Computed values

## TaB2 in P63/mmc
PBEsol results
c44: 263.2 GPa
VRH Poisson's ratio: 0.178
longitudinal sound speed in the polycrystalline material: 7.310 km s⁻¹
shear sound speed (polycrystalline): 4.576 km s⁻¹
θ_D^el: 705.3 K
experimental value: TaB2 (P6/mmm): Debye temperature = 452 K (calorimetric, low temperature, acoustic modes only convention, low-temperature heat capacity)

## GeO8SiZr2 in I-4, tetragonal, biaxially strained by -2% in the (100) plane
PBE results
V/N: 10 Å^3/atom

## O6RuSr2Ti in I4/m, tetragonal, biaxially strained by +2.4% in the (001) plane
r2SCAN results
magnetic moment: 0.2 μB per atom

## Ga3InO6 in Cm, monoclinic, pressure: 3 GPa
PBEsol results
m_e*: 0.21 m_e

## C8Si7Sn in Pm, monoclinic
HSE06@PBE results
theoretical E_g (direct): 2.512 eV

## GaIn3 in Cmmm, orthorhombic
LDA results
remark: doubtful
average Fermi velocity: 10.97 10⁵ m/s

## AgCl2Cu in R3m, rhombohedral, pressure: 1.5 GPa
PBE results
relative volume change: -3.829 %

## InN4Sc3 in P4/mmm, tetragonal
r2SCAN results
V/N: 12 Å^3/atom

## Al2Ca in P6/mmm, hexagonal, starting from the P-3m1 structure
rSCAN results
D(E) averaged from about 0.2 eV below to about 0.2 eV above E_F: 0.393 states/eV per atom

## Fe3CoPdNi7 in Pmm2, -0.75% biaxial strain in the (001) plane
EAM (force field) results
V/N: 11 Å^3/atom

## Ga8S2Se3Te3 in Pm, monoclinic
PET-OMAD-S+D3(BJ) (machine-learned potential) results
remark: without LO-TO splitting
ω_max(Γ): 322 cm⁻¹

## B2NP in P-3m1, trigonal
PBEsol results
remark: doubtful: it includes the strain energy of another functional's geometry
formation energy from the elements: -0.4 eV per atom

## NbSe2, sheet, +1% uniaxial strain in its plane, at right angles to a shortest lattice vector
PBE results
wavenumber of the lowest-lying optical phonon at the Brillouin zone centre (negative if imaginary): 123.5 cm⁻¹

## Al2GaO6Y in R32, rhombohedral, biaxially strained by +3% in the (0001) plane
PBE results
cell length a: 5.322 Å
lattice constant c: 27.00 Å
calculated density: 4.644 g/cm^3
mean nearest-neighbour (NN) spacing: 1.980 Å
shortest O–neighbor distance in the first coordination shell: 1.917 Å
maximum first-shell bond length around oxygen: 2.452 Å

## Pt3S2Se4 in Cm, monoclinic, -1% uniaxial deformation along [001]
LDA results
cell length a: 11.34 Å
unit-cell parameter b: 3.693 Å
lattice constant c: 7.822 Å
calculated density: 9.788 g/cm^3
mean nearest-neighbour (NN) spacing: 2.435 Å
shortest S–neighbor distance in the first coordination shell: 2.390 Å

## HgPbRu4 in P-6m2, hexagonal
LDA results
remark: doubtful
magnetic moment: 0.3 μB per atom

## CdZnTe2 in P3m1
HSE06@PBE results
theoretical E_g: 1.5 eV

## In3Al2P5 in I-4m2
PBEsol results
hole effective mass (harmonic mean over directions): 0.231 m_e

## GeO8TiZr2 in Pmm2, orthorhombic
PBE results
remark: doubtful
hole effective mass (harmonic mean over directions): 1.420 m_e

## SiI3 in C2/m
SevenNet-l3i5+D3(BJ) (machine-learned potential) results
remark: without LO-TO splitting
ω_max(Γ): 514 cm⁻¹

## tin nitride in I-43d, cubic
PET-MAD-S 1.6 (machine-learned potential) results
wavenumber of the lowest-lying optical phonon at the Brillouin zone centre (negative if imaginary): 79.78 cm⁻¹

## SiSn in P3m1
HSEsol results
theoretical E_g: 0.9 eV

## Ge5SiVW2 in Cm, monoclinic
PET-MAD-S 1.6 (machine-learned potential) results
formation energy from the elements: 0.0 eV per atom

## Li2AuP in P63/mmc, +2.4% biaxial strain in the (0001) plane
r2SCAN results
remark: without LO-TO splitting
ω_max(Γ): 436 cm⁻¹

## NbRu2Al in Fm-3m
PBE results
cell length a: 6.182 Å
calculated density: 9.052 g/cm^3
mean nearest-neighbour (NN) spacing: 2.677 Å
experimental value: a = 6.135 Å (diffraction)

## cubic perovskite BaMoO3 in Pm-3m
PBEsol results
remark: without LO-TO splitting
ω_max(Γ): 561 cm⁻¹

## Si4TaTi3 in Pmmm, orthorhombic, +4.5% biaxial strain parallel to (001), zero out-of-plane strain
PBE results
D(E) averaged from about 0.2 eV below to about 0.2 eV above E_F: 0.648 states/eV per atom

## RhAl in P-6m2
PBE results
total DOS at the Fermi energy: 0.771 states/eV per atom
average Fermi velocity: 4.717 10⁵ m/s

## sodium carbonate in C2/m, monoclinic, +2% uniaxial deformation along [001]
PBE+D3 results
hole effective mass (harmonic mean over directions): 2.901 m_e
E(ε) − E(0): 0.717 meV atom⁻¹
uniaxial tensile stress (negative in compression): 1.005 GPa

## AsIn3P2 in P3m1, trigonal, biaxially strained by -0.75% in the (0001) plane
LDA results
V/N: 25 Å^3/atom

## InO6ScZn3 in R3m, rhombohedral
PBEsol results
hole effective mass (harmonic mean over directions): 1.377 m_e

## La2Mn2O3Se2 in I4/mmm, -1% uniaxial strain along [100]
PBEsol results
V/N: 17 Å^3/atom